Simulation summary

Ba5Bi2 (C2/c) by r²SCAN+rVV10 -> linear pressure coefficient of Eg -53.2 meV/GPa, calculated V(dE_g/dV) 0.95 eV, calculated dE_g^dir/d ln V 1.04 eV, log-log slope of magnetic moment versus volume 0.12, bulk modulus 17.8 GPa
(NH4)2RuCl6 (Fm-3m) by r²SCAN+rVV10 -> linear pressure coefficient of Eg -49.4 meV/GPa, calculated V(dE_g/dV) 1.13 eV, calculated dE_g^dir/d ln V 0.47 eV, log-log slope of magnetic moment versus volume 0.07, bulk modulus 22.9 GPa
dissakisite-(La) (CaLaMgAl2Si3O12(OH)) by r2SCAN meta-GGA -> linear pressure coefficient of Eg 56.1 meV/GPa, calculated V(dE_g/dV) -7.43 eV, calculated dE_g^dir/d ln V -7.47 eV, bulk modulus 132 GPa
Ba2SmOsO6 (Fm-3m) by r2SCAN meta-GGA (remark: 4f levels left out; 4f moments left out) -> linear pressure coefficient of Eg -13.3 meV/GPa, calculated V(dE_g/dV) 1.99 eV, calculated dE_g^dir/d ln V 1.64 eV, log-log slope of magnetic moment versus volume 0.19, bulk modulus 150 GPa
Bi5Al3Br12 (R-3c) by r²SCAN+rVV10 -> linear pressure coefficient of Eg 3.9 meV/GPa, calculated V(dE_g/dV) -0.07 eV, calculated dE_g^dir/d ln V -0.22 eV, bulk modulus 19.2 GPa
CaIr2P2 (P3221) by r2SCAN meta-GGA -> linear pressure coefficient of Eg 14.8 meV/GPa, calculated V(dE_g/dV) -2.20 eV, calculated dE_g^dir/d ln V -2.20 eV, bulk modulus 148 GPa
Ca2GaF7 (Pnma) by r2SCAN meta-GGA -> linear pressure coefficient of Eg 66.0 meV/GPa, calculated V(dE_g/dV) -4.90 eV, calculated dE_g^dir/d ln V -4.90 eV, bulk modulus 74.2 GPa
SrV2O6 (P-31m) by r2SCAN meta-GGA -> linear pressure coefficient of Eg -3.4 meV/GPa, calculated V(dE_g/dV) 0.34 eV, calculated dE_g^dir/d ln V -0.01 eV, bulk modulus 99.1 GPa
GaCrV2O6 (R3) by r²SCAN+U -> linear pressure coefficient of Eg -7.8 meV/GPa, calculated V(dE_g/dV) 1.77 eV, calculated dE_g^dir/d ln V 1.75 eV, log-log slope of magnetic moment versus volume 0.25, bulk modulus 228 GPa
Bi2Te3 (Fmm2) by r²SCAN+rVV10 -> linear pressure coefficient of Eg -135 meV/GPa, calculated V(dE_g/dV) 3.48 eV, calculated dE_g^dir/d ln V 3.48 eV, bulk modulus 25.7 GPa; vs experimental value: Bi2Te3 (R-3m): pressure slope of the gap = -20 meV/GPa; Bi2Te3 (alpha, rhombohedral tetradymite, R-3m): bulk modulus = 32.5 GPa
LiTlTiF6 (P312) by r2SCAN meta-GGA -> linear pressure coefficient of Eg -180 meV/GPa, calculated V(dE_g/dV) 5.66 eV, calculated dE_g^dir/d ln V 5.53 eV, bulk modulus 31.4 GPa
C6H4F2 (P21/c) by r²SCAN+rVV10 -> linear pressure coefficient of Eg -82.4 meV/GPa, calculated V(dE_g/dV) 0.89 eV, calculated dE_g^dir/d ln V 0.60 eV, bulk modulus 10.8 GPa
cubic CsGeBr3 (Pm-3m) by r²SCAN+rVV10 -> linear pressure coefficient of Eg -190 meV/GPa, calculated V(dE_g/dV) 5.37 eV, calculated dE_g^dir/d ln V 5.37 eV, bulk modulus 28.2 GPa
C14H28MnN6O4S2 (P-1) by r²SCAN+rVV10 -> linear pressure coefficient of Eg -114 meV/GPa, calculated V(dE_g/dV) 1.58 eV, calculated dE_g^dir/d ln V 2.31 eV, log-log slope of magnetic moment versus volume -0.01, bulk modulus 13.9 GPa
BiTeO4F (C2/m) by r2SCAN meta-GGA -> linear pressure coefficient of Eg -37.7 meV/GPa, calculated V(dE_g/dV) 1.75 eV, calculated dE_g^dir/d ln V 1.66 eV, bulk modulus 46.3 GPa
NaZn4As3 (R-3m) by r2SCAN meta-GGA -> linear pressure coefficient of Eg -20.2 meV/GPa, calculated V(dE_g/dV) 0.94 eV, calculated dE_g^dir/d ln V -0.21 eV, bulk modulus 46.3 GPa